Hf5Zr2C7 (I4/mmm), (001) biaxial strain, ε = -3% / PET-OMAD-S (machine-learned potential) / volume: 12 Å³ per atom
Hf3W3C5 (Cm), (001) biaxial strain, ε = +0.5% / PBEsol / volume: 12 Å³ per atom
In2GaAl4P7 (Imm2), (001) biaxial strain, ε = -0.5% / PBE / volume: 22 Å³ per atom
Cd2Hg3S3Se2 (R3m) / Stillinger-Weber (force field) / volume: 26 Å³ per atom
BaSrPbSnO6 (P3m1) / PBE+U / volume: 19 Å³ per atom
In2GaP2As (P3m1), (10-10) biaxial strain, ε = +1% / PET-OMAD-S (machine-learned potential) / volume: 25 Å³ per atom
Fe3Zn (Pm-3m) / PET-OMat-S (machine-learned potential) / volume: 12 Å³ per atom
MgHgZn2S4 (P3m1), -1.2% biaxial strain in the (0001) plane / PBE / volume: 22 Å³ per atom
NbNiSi (F-43m) / SevenNet-0 (machine-learned potential) / volume: 15 Å³ per atom
Ti2TaCu3 (P3m1), at 15 GPa / EAM (force field) / volume: 13 Å³ per atom
La2Co2Sn (Cmce) / PBE / volume: 22 Å³ per atom
beta-CrPO4, (001) biaxial strain, ε = +3% / MACE-MPA-0 (machine-learned potential) (remark: not the ground state) / volume: 11 Å³ per atom [lab value: unstrained CrPO4 (Imma): volume = 11.74 Å³/atom (diffraction)]
CsRbNaScF6 (P42/mmc) / rev-vdW-DF2 / volume: 17 Å³ per atom
Sr6GeN2S (P4/mmm) / PBEsol / volume: 26 Å³ per atom
TaNb3S8 (P2/m) / LDA / volume: 18 Å³ per atom
GaAl5P3As3 (P3m1) / PBEsol+D3(BJ) / volume: 21 Å³ per atom
ZrCo6Ge6 (P6/mmm) / PET-OMAD-S (machine-learned potential) / volume: 13 Å³ per atom [lab value: volume = 13.32 Å³/atom (diffraction)]
YLuTa2O8 (P2) / r2SCAN / volume: 12 Å³ per atom
TbIn2Ga (Fm-3m) / MACE-MPA-0 (machine-learned potential) / volume: 26 Å³ per atom
In2GaAlN4 (I-4) / PBE+D3 / volume: 13 Å³ per atom
BaCaTi2O6 (Fm-3m) / rigid-ion Morse (force field) / volume: 12 Å³ per atom
GeSi2 (P3m1), (11-20) biaxial strain, ε = -1.6% / Tersoff (force field) / volume: 20 Å³ per atom
BiScO3 (P4mm), at 2 gigapascals / LDA / volume: 13 Å³ per atom [lab value: BiScO3 (C2) at ambient pressure: volume = 13.73 Å³/atom (diffraction)]
Mn2Pd (P-3m1) / SCAN (remark: doubtful) / volume: 12 Å³ per atom